{"formula": "LaNbO", "sg": "P21/m", "xc": "DFT (r2SCAN)", "volume [Å³/atom]": 18}
{"formula": "CsBeVS3", "sg": "P21/m", "xc": "DFT (r2SCAN)", "volume [Å³/atom]": 23}
{"formula": "monoclinic Fe2TiO5", "sg": "Pm, monoclinic", "xc": "r2SCAN+U", "volume [Å³/atom]": 15, "experimental value": "Fe2TiO5 (C2/c): volume = 10.43 Å³/atom (diffraction)"}
{"formula": "triclinic Sr4ON2", "sg": "P-1, triclinic", "xc": "DFT (r2SCAN)", "volume [Å³/atom]": 21}
{"formula": "orthorhombic Ti2AuGa", "sg": "Pmmn, orthorhombic", "xc": "DFT (r2SCAN)", "volume [Å³/atom]": 16}
{"formula": "trigonal Na3Os5Pb2", "sg": "P-3m1, trigonal", "xc": "DFT (r2SCAN)", "volume [Å³/atom]": 22}
{"formula": "monoclinic CaCdVO3Te", "sg": "P2_1, monoclinic", "xc": "DFT (r2SCAN)", "volume [Å³/atom]": 18}
{"formula": "tetragonal Cs2Se", "sg": "P4_2/mnm, tetragonal", "xc": "DFT (r2SCAN)", "volume [Å³/atom]": 61}
{"formula": "rhombohedral SrNiAlSi2", "sg": "R-3m, rhombohedral", "xc": "DFT (r2SCAN)", "volume [Å³/atom]": 19}
{"formula": "orthorhombic RhGa3", "sg": "Cmcm, orthorhombic", "xc": "DFT (r2SCAN)", "volume [Å³/atom]": 16, "experimental value": "RhGa3 (Cmc21): volume = 15.56 Å³/atom (diffraction)"}
{"formula": "trigonal Ta3CN", "sg": "P3m1, trigonal", "xc": "DFT (r2SCAN)", "volume [Å³/atom]": 13}
{"formula": "triclinic CsCe(BO3)(CO3)", "sg": "P-1, triclinic", "xc": "r2SCAN+rVV10", "volume [Å³/atom]": 14}
{"formula": "orthorhombic MgNi2Fe2Sn2Se7", "sg": "Immm, orthorhombic", "xc": "r2SCAN+rVV10", "volume [Å³/atom]": 22}
{"formula": "monoclinic Cu2ZnSiSeS3", "sg": "Cm, monoclinic", "xc": "DFT (r2SCAN)", "volume [Å³/atom]": 19}
{"formula": "tetragonal Ta4Si", "sg": "P4/mbm, tetragonal", "xc": "DFT (r2SCAN)", "volume [Å³/atom]": 17}
{"formula": "FeAuF6", "sg": "R32", "xc": "r2SCAN+rVV10", "volume [Å³/atom]": 14}